First-principles data

PBr3 [P63], -0.5% biaxial strain in the (0001) plane by PBE0 => theoretical smallest direct gap 4.753 eV
ordered Mg₀.₅Zn₀.₅O [P3m1, #156], -3% uniaxial strain along [0001] by DFT (PBEsol) => theoretical smallest direct gap 1.734 eV [measured: Mg0.5Zn0.5O (alloy, P63mc): band gap = 4.5 eV (film)]
antifluorite magnesium germanide [Fm3̄m, #225] by DFT (PBEsol) => shear modulus (Hill average) 42.99 GPa, Young's modulus (Hill average) 101.5 GPa, elastic constant C11 112.1 GPa, elastic constant C12 23.25 GPa, elastic constant C44 42.06 GPa, Poisson's ratio (Hill average) 0.180 [measured: shear modulus = 46.8 GPa (Voigt average from measured stiffnesses), C11 = 117.9 GPa (sound velocities), C12 = 23 GPa (sound velocities), C44 = 46.5 GPa]
Y₂O₃ (yttrium oxide) [Ia3̄, #206], on the lattice of In2O3 by mBJ => mean electron effective mass 0.96 electron masses